Simulation summary

LDA gives SrCaNCl (space group P63mc) a calculated direct band gap of 2.111 eV.
HSE06 gives LiAuCl2 (space group No. 122) a calculated direct band gap of 2.537 eV.
CAM-B3LYP gives NaAlSbH (space group No. 186) a calculated direct band gap of 5.341 eV, a G_Hill of 18.73 GPa, a polycrystalline Young's modulus (Hill) of 46.57 GPa, an elastic tensor component C11 of 83.28 GPa, an elastic tensor component C12 of 24.38 GPa and an elastic tensor component C13 of 11.46 GPa.
TM predicts that KMg4SbBi2 (space group P4/mmm) (+1.6% uniaxial strain along [001]) has a calculated direct band gap of 0.806 eV.
DD-RSH-CAM predicts that BaV2PdO8 (space group No. 147) has a calculated direct band gap of 4.588 eV.
In experiments on Al0.5In0.5N (alloy, wurtzite, P63mc), the optical gap is 2.56 eV (film, sputtered on sapphire, degenerate n-type 10^20-10^21 cm-3, Burstein-Moss shifted). rMGGAC gives InAlN2 (space group No. 166) a calculated direct band gap of 3.205 eV.
HSE06 gives AgAlSnS4 (space group No. 82) (+0.8% (001) biaxial strain) a calculated direct band gap of 2.905 eV.
Measurements on GaSb (F-43m) find a band gap of 0.67 eV (zincblende, 300 K). M05 predicts that zinc-blende gallium antimonide (space group No. 216) has a calculated direct band gap of 1.480 eV.
In the lab, unstrained AgGaSe2 (I-42d) shows a band gap of 1.83 eV (direct). GW (G0W0 from HSE06) predicts that chalcopyrite silver gallium selenide (space group No. 122) (uniaxial strain ∥ [110]: +1.6%) has a calculated direct band gap of 1.689 eV.
GW (G0W0 from HSE06) gives HfSSe (space group No. 11) a calculated direct band gap of 1.991 eV.
HSE12 gives Sc3InN4 (space group No. 47) (+2.4% (010) biaxial strain) a calculated direct band gap of 2.127 eV.
LDA predicts that MgMoN2 (space group P63/mmc) has a calculated direct band gap of 1.630 eV.
GW (G0W0 from r2SCAN) predicts that CsNaZn2P2 (space group No. 164) has a calculated direct band gap of 1.707 eV.
Experimentally, unstrained Al2O3 (R-3c) has a band gap of 8.8 eV. r2SCAN0 gives alumina (space group No. 194) (at the lattice parameters of Ga2O3) a calculated direct band gap of 6.249 eV.
TPSSh gives RbLi2YCl6 (space group No. 148) ([0001]–[1-100] shear strain: +1.8%) a calculated direct band gap of 6.473 eV.
HSE06 gives Cd3ZnSe4 (space group P3m1) a calculated direct band gap of 1.634 eV.
r2SCAN+D3(BJ) predicts that Au2AsPSe8 (space group No. 5) has a calculated direct band gap of 0.815 eV.
HSE06 gives Pb5SnTe6 (space group No. 164) a calculated direct band gap of 0.987 eV.
mTASK predicts that In4AlGaP4Sb2 (space group P1) has a calculated direct band gap of 1.159 eV.
HSE06 predicts that AgCuMgSnTe4 (space group No. 82) has a calculated direct band gap of 0.901 eV.
r2SCAN+D3(BJ) gives AgH4MoNS4 (space group I-4) a calculated direct band gap of 1.734 eV.
LDA gives BeCd2ZnTe4 (space group No. 82) a calculated direct band gap of 1.430 eV.
TASK gives MoSTe (space group No. 160) (+1% (0001) biaxial strain) a calculated direct band gap of 1.462 eV.
HSE06 gives Al2S2Se (space group No. 9) (at the lattice parameters of Ga2S2Se) a calculated direct band gap of 3.925 eV.